Simulation summary

full-Heusler Rh2MnGe / B3LYP / site-resolved spin magnetic moment of Rh 0.51 Bohr magnetons / site-resolved spin magnetic moment of Mn 4.06 Bohr magnetons
columbite-type CaNb2O6 / optB86b-vdW / unit-cell edge length a 14.998 Å / cell length b 5.770 Å / length of lattice vector c 5.224 Å [expt.: a = 14.926, b = 5.752, c = 5.204 Å (diffraction, on the paper's own axes)]
rhombohedral B6P (space group R-3m) / vdW-DF3-opt2 / theoretical band-gap energy 2.45 eV [expt.: band gap = 3.3 eV (boron carbide type, 300 K, indirect, E perpendicular to c, optical absorption)]
triclinic CsCuS6 (space group P-1) / r2SCAN+D4 / average volume per atom 25.2 Å3/atom [expt.: volume = 25.24 Å³/atom (diffraction)]
β-pyrochlore CsOs2O6 / vdW-DF-cx / longitudinal elastic wave velocity 5.79 km/s / transverse sound speed c_T 3.37 km/s / Θ_D 455 K [expt.: Debye temperature = 232 K (β-pyrochlore)]
beta-Na2S2 (space group P6_3/mmc) / LDA / E_form -0.88 eV atom⁻¹ [expt.: formation enthalpy = -398 kJ/mol (powder, 298.15 K, experimental value quoted from the National Bureau of Standards tables)]
Pd2Al (space group Pnma) / LDA / unit-cell edge length a 5.340 Å / cell length b 4.021 Å / length of lattice vector c 7.692 Å
L12 Fe3Pt (space group Pm-3m) / r2SCAN+D3 / unit-cell edge length a 3.729 Å [expt.: a = 3.75 Å (L1_2)]
beta-FeSO4 / revTPSS / E_form -1.19 eV atom⁻¹ [expt.: FeSO4 (phase not stated): formation enthalpy = -928.4 kJ/mol, or -1.604 eV/atom (298 K)]
HgCr2S4 (space group Fd-3m) / vdW-DF2 / average volume per atom 21.4 Å3/atom
TmAu3 (space group Pmmn) / BEEF-vdW / average volume per atom 20.3 Å3/atom [expt.: volume = 18.83 Å³/atom (diffraction)]
tetragonal LaPd2As2 (space group I4/mmm) / B3LYP / E_form -0.96 eV atom⁻¹